Simulation summary

BiScO4 (C2/c); HSE06; volume per atom 11.9 Å³/atom
Sr2CaAlO4F (Fmmm); r²SCAN; volume per atom 13.4 Å³/atom
π-Al9FeMg3Si5; r²SCAN; volume per atom 16.4 Å³/atom [observed: volume 16.80 Å³/atom (diffraction)]
GaSb3SnZn (No. 44); r²SCAN; volume per atom 30.7 Å³/atom
MgTi5N6 (C2/m); r²SCAN; volume per atom 9.5 Å³/atom
CsHf2Sb3O12 (R-3c); PBE0; volume per atom 18.5 Å³/atom
Ti6O7 (R-3); r²SCAN; volume per atom 10.0 Å³/atom
AsCdP (No. 24); r²SCAN+rVV10; volume per atom 23.4 Å³/atom